Calculated properties

Stillinger-Weber (force field) predicts that Hg₄ZnSeTe₄ (No. 82) has a shear modulus (Hill average) of 16.05 GPa, a Young's modulus (Hill average) of 43.11 GPa, an elastic constant C11 of 64.89 GPa, an elastic constant C12 of 35.20 GPa, an elastic constant C13 of 37.36 GPa and an elastic constant C33 of 61.75 GPa.
CHGNet 0.3.0 (machine-learned potential) predicts that B2 RuV has a shear modulus (Hill average) of 20.07 GPa, a Young's modulus (Hill average) of 58.12 GPa, an elastic constant C11 of 217.6 GPa, an elastic constant C12 of 170.8 GPa, an elastic constant C44 of 18.10 GPa and a Poisson's ratio (Hill average) of 0.448.
PET-MAD-S 1.6 (machine-learned potential) gives SnGeSi4N8 (Pm) a shear modulus (Hill average) of 77.17 GPa, a Young's modulus (Hill average) of 206.3 GPa, a Poisson's ratio (Hill average) of 0.337, a Vickers hardness (empirical estimate) of 11.65 GPa, a longitudinal speed of sound in a polycrystal of 8.620 km/s and a transverse speed of sound in a polycrystal of 4.279 km/s.
PET-OMat-S (machine-learned potential) predicts that MnFeP (P4/nmm) has a shear modulus (Hill average) of 89.77 GPa, a Young's modulus (Hill average) of 226.1 GPa, an elastic constant C11 of 288.2 GPa, an elastic constant C12 of 68.60 GPa, an elastic constant C13 of 106.3 GPa and an elastic constant C33 of 270.9 GPa.
GGA-PBEsol predicts that TaNbBi₂ (No. 44) (remark: doubtful) has a shear modulus (Hill average) of 45.31 GPa, a Young's modulus (Hill average) of 121.2 GPa, a Poisson's ratio (Hill average) of 0.338, a longitudinal speed of sound in a polycrystal of 3.796 km/s, a transverse speed of sound in a polycrystal of 1.878 km/s and an elastic Debye temperature of 222.8 K.
GGA-PBE predicts that SrTiO3 (Pm-3m) (on the lattice of SrZrO3) has a shear modulus (Hill average) of 62.70 GPa, a Young's modulus (Hill average) of 145.5 GPa, an elastic constant C11 of 127.0 GPa, an elastic constant C12 of 43.45 GPa and an elastic constant C44 of 82.30 GPa. Measurements on unstrained SrTiO3 (cubic perovskite, Pm-3m) find a shear modulus of 117 GPa.
PET-MAD-S 1.6 (machine-learned potential) predicts that Na₂Zr₃Cl₈ (No. 160) has a shear modulus (Hill average) of 13.86 GPa, a Young's modulus (Hill average) of 36.50 GPa, an elastic constant C11 of 68.05 GPa, an elastic constant C12 of 25.26 GPa, an elastic constant C13 of 17.29 GPa and an elastic constant C33 of 49.59 GPa.
SevenNet-0 (machine-learned potential) gives TiTaAl₂ (No. 47) a shear modulus (Hill average) of 25.45 GPa, a Young's modulus (Hill average) of 72.08 GPa, a Poisson's ratio (Hill average) of 0.416, a longitudinal speed of sound in a polycrystal of 4.984 km/s, a transverse speed of sound in a polycrystal of 1.889 km/s and an elastic Debye temperature of 250.8 K.
MACE-MPA-0 (machine-learned potential) gives PrMn2Ge2C (P4/mmm) a shear modulus (Hill average) of 65.41 GPa, a Young's modulus (Hill average) of 165.9 GPa, an elastic constant C11 of 238.6 GPa, an elastic constant C12 of 73.22 GPa, an elastic constant C13 of 76.07 GPa and an elastic constant C33 of 160.9 GPa.
PET-OMat-S (machine-learned potential) predicts that Pt10HgPbSi2 (Pmmm) has a shear modulus (Hill average) of 47.07 GPa and a Young's modulus (Hill average) of 129.9 GPa.
PET-OMat-S (machine-learned potential) gives Cd₄HgS₅ (No. 160) a shear modulus (Hill average) of 17.75 GPa, a Young's modulus (Hill average) of 47.87 GPa, an elastic constant C11 of 82.22 GPa, an elastic constant C12 of 40.60 GPa, an elastic constant C13 of 35.21 GPa and an elastic constant C33 of 86.78 GPa.
rigid-ion Morse (force field) gives Zn₂SnSiO₆ (No. 146) a shear modulus (Hill average) of 67.81 GPa, a Young's modulus (Hill average) of 178.1 GPa, an elastic constant C11 of 325.7 GPa, an elastic constant C12 of 140.6 GPa, an elastic constant C13 of 67.91 GPa and an elastic constant C33 of 256.0 GPa.
MACE-MPA-0 (machine-learned potential) predicts that W2MoGe2Si4 (Cm) has a shear modulus (Hill average) of 167.6 GPa and a Young's modulus (Hill average) of 408.0 GPa.
rigid-ion Morse (force field) predicts that Zn₄GeSiO₈ (No. 156) has a shear modulus (Hill average) of 36.67 GPa, a Young's modulus (Hill average) of 99.46 GPa, an elastic constant C11 of 140.0 GPa, an elastic constant C12 of 99.03 GPa, an elastic constant C13 of 65.99 GPa and an elastic constant C33 of 339.0 GPa.
PET-OMat-S (machine-learned potential) gives PtAgCuIn (No. 47) a shear modulus (Hill average) of 34.55 GPa, a Young's modulus (Hill average) of 94.85 GPa, a Poisson's ratio (Hill average) of 0.372, a longitudinal speed of sound in a polycrystal of 3.750 km/s, a transverse speed of sound in a polycrystal of 1.691 km/s and an elastic Debye temperature of 222.8 K.
GGA-PBEsol predicts that B₂SbP (No. 115) has a shear modulus (Hill average) of 111.5 GPa, a Young's modulus (Hill average) of 261.0 GPa, an elastic constant C11 of 298.2 GPa, an elastic constant C12 of 23.75 GPa and an elastic constant C13 of 71.35 GPa.
PET-OMat-S+D3(BJ) (machine-learned potential) predicts that pyrite-type HInO₂ has a shear modulus (Hill average) of 64.34 GPa, a Young's modulus (Hill average) of 169.8 GPa, an elastic constant C11 of 239.5 GPa, an elastic constant C12 of 115.7 GPa, an elastic constant C44 of 66.03 GPa and a Poisson's ratio (Hill average) of 0.320.
SevenNet-0 (machine-learned potential) predicts that RuV₂NbO₈ (No. 65) has a shear modulus (Hill average) of 56.22 GPa and a Young's modulus (Hill average) of 153.8 GPa.
PET-OMAD-S (machine-learned potential) predicts that HfSiC2 (R3m) has a shear modulus (Hill average) of 54.04 GPa, a Young's modulus (Hill average) of 146.2 GPa, an elastic constant C11 of 285.0 GPa, an elastic constant C12 of 94.31 GPa, an elastic constant C13 of 100.5 GPa and an elastic constant C33 of 334.7 GPa.
MACE-MPA-0 (machine-learned potential) predicts that Al₅Co₂MnNi₂ (No. 123) has a shear modulus (Hill average) of 81.83 GPa, a Young's modulus (Hill average) of 208.4 GPa, an elastic constant C11 of 236.0 GPa, an elastic constant C12 of 114.4 GPa, an elastic constant C13 of 126.7 GPa and an elastic constant C33 of 181.3 GPa.
PET-OMAD-S (machine-learned potential) gives SnZrGe₂ (No. 156) a shear modulus (Hill average) of 9.52 GPa, a Young's modulus (Hill average) of 27.29 GPa, an elastic constant C11 of 62.56 GPa, an elastic constant C12 of 57.61 GPa, an elastic constant C13 of 68.40 GPa and an elastic constant C33 of 183.8 GPa.
SevenNet-l3i5 (machine-learned potential) predicts that Sr₃Si₂P₄ (No. 15) has a shear modulus (Hill average) of 25.16 GPa, a Young's modulus (Hill average) of 64.07 GPa, a Poisson's ratio (Hill average) of 0.273, a longitudinal speed of sound in a polycrystal of 4.989 km/s, a transverse speed of sound in a polycrystal of 2.787 km/s and an elastic Debye temperature of 314.9 K.
LDA gives trigonal selenium (remark: doubtful: it relaxed to a cell whose proportions differ from the given one's by over 8%) a shear modulus (Hill average) of 25.25 GPa, a Young's modulus (Hill average) of 62.37 GPa, an elastic constant C11 of 52.64 GPa, an elastic constant C12 of 15.34 GPa and an elastic constant C13 of 36.71 GPa. Measurements on Se (P3121) find a shear modulus of 9.2 GPa (hexagonal, 300 K, Voigt-Reuss-Hill average of measured single-crystal constants), a Young's modulus of 23.4 GPa (trigonal, isotropic value calculated from elastic data), a C11 of 18.7 GPa (hexagonal, single crystal, 300 K), a C12 of 6.6 GPa (at room temperature, on a single crystal) and a C13 of 25.2 GPa (trigonal, single crystal, 298 K).
PET-OMat-S (machine-learned potential) predicts that ScGa₂Al₂N₅ (No. 12) has a shear modulus (Hill average) of 133.7 GPa, a Young's modulus (Hill average) of 333.0 GPa, a Poisson's ratio (Hill average) of 0.245, a longitudinal speed of sound in a polycrystal of 8.624 km/s, a transverse speed of sound in a polycrystal of 5.012 km/s and an elastic Debye temperature of 778.5 K.
GFN1-xTB (tight binding) predicts that indium phosphide (No. 194) has a shear modulus (Hill average) of 41.28 GPa, a Young's modulus (Hill average) of 107.6 GPa and an energy relative to the wurtzite structure of 95.81 meV/atom. In the lab, InP (F-43m) shows a shear modulus of 34 GPa and a Young's modulus of 89 GPa.
SevenNet-l3i5 (machine-learned potential) gives RhCo4Al7 (Pmmm) a shear modulus (Hill average) of 64.72 GPa and a Young's modulus (Hill average) of 167.6 GPa.
PET-OMAD-S (machine-learned potential) predicts that Au₃CuSn₂ (No. 71) has a shear modulus (Hill average) of 25.22 GPa, a Young's modulus (Hill average) of 69.89 GPa, a Poisson's ratio (Hill average) of 0.386, a longitudinal speed of sound in a polycrystal of 3.208 km/s, a transverse speed of sound in a polycrystal of 1.385 km/s and an elastic Debye temperature of 175.3 K.
PET-MAD-S 1.6 (machine-learned potential) predicts that In₂Ga₃PSb₄ (No. 160) has a shear modulus (Hill average) of 25.28 GPa, a Young's modulus (Hill average) of 64.39 GPa, an elastic constant C11 of 80.32 GPa, an elastic constant C12 of 28.56 GPa, an elastic constant C13 of 27.55 GPa and an elastic constant C33 of 100.7 GPa.
PET-OMat-S (machine-learned potential) predicts that La₂VAlO₆ (No. 123) has a shear modulus (Hill average) of 88.99 GPa, a Young's modulus (Hill average) of 228.0 GPa, an elastic constant C11 of 305.8 GPa, an elastic constant C12 of 115.8 GPa, an elastic constant C13 of 111.2 GPa and an elastic constant C33 of 276.4 GPa.
GGA-PBEsol predicts that Cu₂InAlS₄ (No. 164) has a shear modulus (Hill average) of 17.35 GPa, a Young's modulus (Hill average) of 48.25 GPa, an elastic constant C11 of 92.16 GPa, an elastic constant C12 of 37.52 GPa and an elastic constant C13 of 54.62 GPa.
LDA gives SnSi5 (P3m1) a shear modulus (Hill average) of 52.01 GPa, a Young's modulus (Hill average) of 129.2 GPa, an elastic constant C11 of 155.5 GPa, an elastic constant C12 of 51.99 GPa, an elastic constant C13 of 39.49 GPa and an elastic constant C33 of 177.3 GPa.
GFN1-xTB (tight binding) gives GaAl₄As₅ (No. 82) a shear modulus (Hill average) of 28.27 GPa and a Young's modulus (Hill average) of 74.00 GPa.